| Crystal | Symmetry | Case | Method | Remark | Result | lab value |
|---|---|---|---|---|---|---|
| ReMoS2Se2 | P-6m2 | - | r²SCAN | doubtful: it includes the strain energy of another functional's geometry | formation energy -0.53 eV per atom | - |
| iron platinum | Pm3̄m, #221 | - | rev-vdW-DF2 | not the ground state | formation energy -0.02 eV per atom | FePt (P4/mmm): formation enthalpy -46 kJ/mol, or -0.2384 eV/atom (high-temperature direct synthesis calorimetry) |
| Sr₃Ru₂S₇ | C2/m, #12 | at a pressure of 1 GPa | r²SCAN+rVV10 | - | volume 21.1 Å³ per atom | - |
| Fe₃AsO₇ | R3m, #160 | magnetic ordering: ferromagnetic | PBE+U | - | largest spin moment on one atom 3.881 μB | - |
| CaPbTi₂O₆ | P4mm, #99 | at a pressure of 2.5 GPa | MACE-MPA-0 (machine-learned potential) | - | volume 12.3 Å³ per atom | - |
| beta-disilver selenide | - | - | r²SCAN | - | volume 20.1 Å³ per atom | volume 19.80 Å³/atom (diffraction) |
| ordered Sr₀.₅Ca₀.₅O | P6̄m2, #187 | uniaxial strain ε = -1% along [11̄00] | PET-OMAD-S+D3(BJ) (machine-learned potential) | - | volume 14.5 Å³ per atom | - |
| ordered Ta₀.₅Nb₀.₅C | P6̄m2, #187 | - | GGA-PBE | - | density 10.75 g/cm³; mean distance to the nearest neighbour 2.228 Å; lattice constant a 3.146 Å; lattice constant c 10.74 Å; mean distance from the C site to its 6 nearest neighbours 2.260 Å | - |
| LiLaVAs₂ | Pmmm, #47 | spin-unpolarized | DFT-LDA | - | volume 18.2 Å³ per atom | - |
| SnSi₅ | C2/m, #12 | - | PET-OMat-S (machine-learned potential) | - | bulk modulus 75 GPa | - |
| ordered W₀.₇₅Mo₀.₂₅O₃ | Pmm2, #25 | (001) biaxial strain, ε = -1.5% | HSE06@PBE | - | calculated smallest direct gap 2.017 eV | - |
| TiCrN₂ | P6̄m2, #187 | at a pressure of 4 GPa | PET-OMat-S (machine-learned potential) | - | volume 8.8 Å³ per atom | - |
| Ga2Te5 | I4/m | - | DFT-LDA | - | formation energy -0.22 eV per atom | - |
| V2O2ClBr | - | sheet, +2.4% biaxial strain in its plane | GGA-PBE | - | calculated band gap 0.00 eV | - |
| elemental bismuth-II | - | - | GGA-PBEsol | - | volume 32.3 Å³ per atom | Bi (R-3m): volume 34.99 Å³/atom (4 K, diffraction) |
| PbCd₂Se₃ | Imm2, #44 | - | HSE | - | calculated smallest direct gap 2.413 eV | - |
| WNbCN | R3m, #160 | - | PET-OMAD-S (machine-learned potential) | - | volume 10.6 Å³ per atom | - |
| TiV₃O₈ | Cmmm, #65 | - | PW91 | - | magnetic moment 0.25 μB per atom | - |
| GeC₇ | P4̄3m, #215 | (001) biaxial strain, ε = -1% | HSEsol | - | calculated smallest direct gap 3.285 eV | - |
| GaAl₂BAs₄ | Cm, #8 | uniaxial strain ε = +0.8% along [100] | HSE06@PBE | - | calculated band gap 0.93 eV | - |
| CSi₂ | Cm, #8 | - | GGA-PBE | doubtful: it includes the strain energy of another functional's geometry | formation energy 0.25 eV per atom | - |
| anatase-type ZrO2 | I41/amd | - | DFT-LDA | - | calculated band gap 3.91 eV | ZrO2 (phase not stated): band gap 5.8 eV (indirect) |
| spinel manganese gallium oxide | - | - | optB86b-vdW+U | - | calculated smallest direct gap 2.028 eV | - |
| CaCuO2 | P4/mmm | - | GGA-PBEsol | - | density of states within about 0.2 eV of the Fermi level 0.172 states/eV per atom; mean Fermi velocity 6.748 10⁵ m/s | - |